Calculated properties

Ruddlesden-Popper Ba2ZrO4(100) slab, 6.3 Å thick film by WC -> CBM depth below vacuum 0.3 eV
YSc3In2N6 in #5, C_N (site 1 of 3), 1 out of 18 by r²SCAN -> ΔE_sub 3.7 eV
ZnSb2(001) slab in #96, 10.5 Å thick film by GGA-PBEsol -> CBM depth below vacuum 3.7 eV
cubic ZnO2(110) slab, 8.6 Å thick film by r²SCAN -> specific surface energy 1.5 J/m^2
LiTaCoAl in F-43m by r²SCAN -> incompressibility 165 GPa
Hf3ZrNb2N6 in #187 by MS-PBEl -> DOS within ~0.4 eV of E_F 0.327 states/eV per atom
Sr2Ga3(001) slab in #63, 4.3 Å thick film by HSE -> calculated band gap 0.0 eV
Mg3GaSn4 in #47 by DFT-LDA (remark: doubtful) -> DOS within ~0.4 eV of E_F 0.402 states/eV per atom
Hf5TiRh4(101) slab in #123, 9.6 Å thick film by GGA-PBEsol -> electron work function 4.2 eV
NaTl2CrCl6(10-10) slab in #164, 6.0 Å thick film by GGA-PBEsol -> net spin moment 0.3 Bohr magnetons per atom
V in #223 by DFT-LDA -> calculated band gap 0.0 eV; vs experiment: V (phase not stated): band gap 0 eV (metallic, no gap)
Ta4AlSi in I422, (100) surface, 12.4 Å film by WC -> DOS within ~0.2 eV of E_F 0.769 states/eV per atom
InBiS, Te_S in a sheet, 1 out of 12 by r²SCAN -> ΔE_sub 0.4 eV
SrPtH4(001) slab in #71, 3.5 Å thick film by HSEsol -> calculated band gap 2.6 eV
Si in #11 by PET-MAD-S 1.6 (machine-learned potential) -> volume 21 A^3/atom; vs experiment: Si (Fd-3m): volume 20.02 Å³/atom (diffraction)
ZrZn in Pm-3m, Cu substituting for Zn, 1 in 16 by GGA-PBEsol -> ΔE_sub 0.4 eV
Ba4Mg5La in #123, neutral H_i, vs. pure elements, 40 atoms/cell by GGA-PBEsol -> ΔE_f -0.6 eV
PuNiC2(010) slab in #38, 9.0 Å thick film by PBEsol+SOC -> net spin moment 1.2 Bohr magnetons per atom
GdTe3, atomically thin sheet by r²SCAN -> electron work function 5.0 eV
TiMn12 in #12, neutral V_Mn (12-fold site), 26-atom supercell by HSE -> DOS within ~0.4 eV of E_F 0.809 states/eV per atom
Ti4Ru5Si(101) slab in #123, 11.9 Å thick film by r²SCAN -> electron work function 3.6 eV
CoCu2 in #139 by GGA-PBEsol -> unit cell dimension a 2.452 Å, cell parameter along the c axis 11.02 Å
Pb2SO4F2 in C2/c, (001) surface, 12.3 Å film by DFT-LDA -> CBM depth below vacuum 2.2 eV
SnPS3 in #148, atomically thin sheet, 3L by DFT-LDA -> ionization potential 5.9 eV
VTaNbC3(110) slab in #107, 8.7 Å thick film by MACE-MPA-0 (machine-learned potential) -> specific surface energy 1.6 J/m^2
NbV5(10-10) slab in #164, 3.7 Å thick film by GGA-PBEsol -> DOS within ~0.2 eV of E_F 1.708 states/eV per atom
CaAuAs, (11-20) slab, roughly 11 angstroms thick, using the ordered phase's crystallographic axes, outermost arsenic atoms replaced by phosphorus by GGA-PBEsol -> electron work function 3.9 eV
InAl4As3Sb2(100) slab in #44, 8.4 Å thick film by GGA-PBEsol -> CBM depth below vacuum 4.2 eV
CuIr2Al4 in #123 by PET-OMat-S (machine-learned potential) -> elastic modulus C44 90.87 GPa, frequency of the highest optical mode at Γ in the computed cell 422.8 1/cm, ν_VRH 0.309, longitudinal sound velocity v_l (polycrystalline) 5.117 km/s, polycrystalline transverse sound velocity 2.692 km/s, θ_D from elastic constants 361.5 K
Zr2Ni4ZnAl in P-3m1 by MS-B86bl -> DOS within ~0.2 eV of E_F 0.683 states/eV per atom
ScNiAlO4 in Imma, neutral O vacancy (4-fold site), 28-atom cell by DD-r2SCANH (remark: not the ground state) -> calculated widest DOS gap near the Fermi level E_F 3.012 eV, calculated occupied-unoccupied gap 3.012 eV, net spin magnetic moment per cell 8 Bohr magnetons, maximum site-projected spin moment 1.756 Bohr magnetons
InNbO4(110) slab in #12, 11.1 Å thick film by GGA-PBEsol -> specific surface energy 0.7 J/m^2